DFT (PBE) run on GaAl2P3 (Imm2) finished: cell volume per atom = 21 Å³/atom
CHGNet 0.3.0 (machine-learned potential) run on FePdCo2 (I4/mmm), +2.4% (001) biaxial strain finished: cell volume per atom = 12 Å³/atom
PET-MAD-S 1.6 (machine-learned potential) run on PbSi3C4 (Pmm2) finished: cell volume per atom = 12 Å³/atom
BKS (force field) run on α-cristobalite silicon(IV) oxide (P41212), +1.2% (001) biaxial strain finished: cell volume per atom = 13 Å³/atom; vs expt.: unstrained SiO2 (P41212): volume = 14.36 Å³/atom (301 K, diffraction)
PBE+D3(BJ) run on CdSnS3 (R3m), +3% uniaxial strain along [1-100] finished: cell volume per atom = 22 Å³/atom
DFT (PBEsol) run on HfTa2Nb2N5 (I4mm) finished: cell volume per atom = 11 Å³/atom
DFT (PBE) run on AlGaO3 (R-3) finished: cell volume per atom = 9 Å³/atom
r2SCAN meta-GGA run on HfNb3O8 (Immm), at p = 12 GPa finished: cell volume per atom = 11 Å³/atom